Computed values

formula, space group, theory, average volume per atom [Å³ per atom], lab value
Ti2AlC MAX phase, "P63/mmc, No. 194", PET-OMat-S (machine-learned potential), 14.0, -
trigonal GeSi3, "P3m1, No. 156", PET-OMAD-S (machine-learned potential), 20.6, -
cubic Ta3InC, "Pm-3m, No. 221", DFT (r2SCAN), 16.2, -
stannite copper zinc germanium selenide, -, optB88-vdW, 23.0, volume = 21.73 Å³/atom (diffraction)